DFT results

compound & space group & system & theory & remark & result & observed \\
\hline
monoclinic In$_{2}$SnBi$_{2}$ & C2/m & (100) in-plane biaxial strain of +1%, no out-of-plane cell relaxation & r2SCAN & - & lowest Γ-point phonon frequency excluding acoustic modes (imaginary reported as negative) 10.34 cm^-1 & - \\
monoclinic K$_{3}$Na$_{3}$H$_{4}$F$_{2}$ & Cm & - & HSE06 & - & directional harmonic mean hole mass ⟨1/m$_{h}$*⟩⁻¹ 4.907 m₀ & - \\
Li3Sc3Ag3Al2Ga & Imm2 & +1% biaxial strain in the (001) plane & r2SCAN+D3(BJ)-ATM & - & mean atomic volume 17 A^3/atom & - \\
cesium silver bismuth bromide double perovskite & - & at 2 GPa & PBEsol & - & lowest Γ-point phonon frequency excluding acoustic modes (imaginary reported as negative) -25.62 cm^-1 & - \\
hexagonal AuGa & P6$_{3}$/mmc & - & MACE-MPA-0 (machine-learned potential) & - & lowest Γ-point phonon frequency excluding acoustic modes (imaginary reported as negative) 34.05 cm^-1 & - \\
wolframite-type indium vanadate & P2/c & ε$_{biax}$ = +1.5% in the (100) plane & r2SCAN & - & static ε$_{r}$ 30 & - \\
rhombohedral Li$_{7}$TaO$_{6}$ & R3 & (0001) in-plane biaxial strain of +2.4%, no out-of-plane cell relaxation & PBEsol & - & static ε$_{r}$ 15 & - \\
monoclinic Co$_{3}$Ag$_{2}$Sn & C2/m & - & rev-vdW-DF2 & - & DOS near E$_{F}$ (about ±0.2 eV) 0.896 states/eV per atom; spin polarization near E$_{F}$ -61.00 %; largest on-site spin moment 1.745 Bohr magnetons & - \\
tetragonal Pd$_{8}$TeS & P$\bar{4}$ & ε$_{biax}$ = -1.6% in the (001) plane & HSE12s & - & DOS near E$_{F}$ (about ±0.2 eV) 0.337 states/eV per atom; strain-induced change in total energy 3.904 meV per atom; direction-averaged in-plane stress σ$_{ip}$ (positive for tension) -2.417 GPa & - \\
trigonal BaSr$_{2}$ZrAl$_{2}$O$_{9}$ & P$\bar{3}$m1 & - & r2SCAN+SOC & - & mean atomic volume 12 A^3/atom & - \\
hexagonal SrPtSb & P$\bar{6}$m2 & - & TM & - & mean atomic volume 26 A^3/atom & - \\
orthorhombic LiHfNO & Pmmn & at the lattice parameters of LiTiNO & HSE06 & - & calculated electronic band gap 2.2 eV & - \\
delafossite PdCoO2 & R-3m & - & r2SCAN+rVV10 & - & DOS near E$_{F}$ (about ±0.2 eV) 0.118 states/eV per atom; directionally averaged bare plasma frequency 3.827 eV; Drude plasma frequency for light polarized in the basal plane 4.684 eV; directionally averaged resistivity–mean free path product 23.14 10⁻¹⁶ Ω m²; in-plane ρ$_{0}$ × λ (⊥ c) 15.45 10⁻¹⁶ Ω m²; c-axis resistivity–mean free path product 5164 10⁻¹⁶ Ω m² & plasma energy 4.13 eV (in the basal plane, at 295 K, from the optical conductivity, on a single crystal), plasma energy 4.09 eV (single crystal, in the basal plane, Drude fit to the optical conductivity) \\
hexagonal NaBeBi & P6$_{3}$/mmc & - & PET-OMat-S+D3(BJ) (machine-learned potential) & - & E$_{form}$ 0.1 eV atom⁻¹ & - \\
monoclinic MnFe$_{2}$S$_{4}$ & C2/m & - & HSE12 & doubtful: the cells may be in different spin or electronic states, so their differences needn't come from the stated change & net magnetic moment μ 0.8 μ_B/atom & - \\
tetragonal AgH$_{2}$N & P$\bar{4}$2$_{1}$m & - & HSE06+D3(BJ) & - & calculated electronic band gap 1.3 eV & - \\